Al2Ge2O7 (C2/c): theory against experiment

### Volume
| source | value | notes |
|---|---|---|
| MACE-MPA-0 (machine-learned potential) | 11.89 Å³/atom | calculated |
| DFT (r2SCAN) | 11.46 Å³/atom | calculated |
| SevenNet-0 (machine-learned potential) | 11.87 Å³/atom | calculated |
| hybrid DFT (HSE06) | 11.53 Å³/atom | calculated |
| r2SCAN0 | 11.27 Å³/atom | calculated |
| DFT (PBE) | 11.9 Å³/atom | calculated |
| PET-OMAD-S (machine-learned potential) | 11.56 Å³/atom | calculated |
| DFT (PBEsol) | 11.55 Å³/atom | calculated |
| AFQMC on the volume (with the RPA's size correction) | 11.48 Å³/atom | calculated |
| r2SCAN+rVV10 | 11.34 Å³/atom | calculated |
| DFT-LDA | 11.05 Å³/atom | calculated |
| r2SCANh | 11.38 Å³/atom | calculated |
| SevenNet-l3i5 (machine-learned potential) | 11.9 Å³/atom | calculated |
| rigid-ion Morse (force field) | 11.36 Å³/atom | calculated |
| measured | 11.39 Å³/atom | diffraction |